Calculations on melilite-type Y2Be2SiO7 with an estimate of Ce³⁺'s light (PBEsol ΔSCF and a learned potential's force constants) yield a Ce(III) luminescence Stokes shift (est.) of 0.14 eV and an estimated FWHM of each of the two Ce³⁺ emission bands at 300 K of 166 meV.

Calculations on EuAg7GaSn3Te4Se8 (P1, #1) with DFT-HSE06 yield a calculated energy band gap of 0.8 eV.

With DFT-HSE06, we obtain for Ba6Hf5TiO18 (Amm2) a calculated energy band gap of 4.5 eV.

With r2SCAN+rVV10, we obtain for cotunnite-type SnCl2 (Pnma, #62) a formation energy from the elements of -1.2 eV per atom. In the lab, it shows a formation enthalpy of -325.1 kJ/mol (298 K).

Calculations on a (210) slab of Cu3Ge2Nb2O12 (Pn-3, #201) with r2SCAN+U (remark: may be polar) yield a surface energy σ of 1.5 J m-2.

With DFT-r2SCAN, we obtain for Bi2Te3O12 (P-3m1, #164) (element: O) an energy to create one oxygen vacancy on a crystal facet of 2.17 eV.

Calculations on a (01-14) slab of MgNbO3 (P-3c1, #165) with DFT-r2SCAN yield a surface energy σ of 1.6 J m-2.

Calculations on the (111) surface of Ta2WB2 (P4/mbm) with DFT-r2SCAN yield a surface energy σ of 3.7 J m-2.

With DFT-HSE06, we obtain for O3-NaRhO2 (R-3m) a formation energy from the elements of -1.3 eV per atom.

Calculations on a (11-20) slab of SrSi4O9 (P-6c2, #188) with DFT-r2SCAN yield a surface energy σ of 1.6 J m-2.

Calculations on NaCa3MnMo3O16 (P-4, #81) with r2SCAN+rVV10 yield a cell volume per atom of 13 Å^3/atom.

With DFT-r2SCAN, we obtain for K3TlSnO2F4 (Aea2, #41) a r2SCAN high-frequency relative permittivity of 2.72.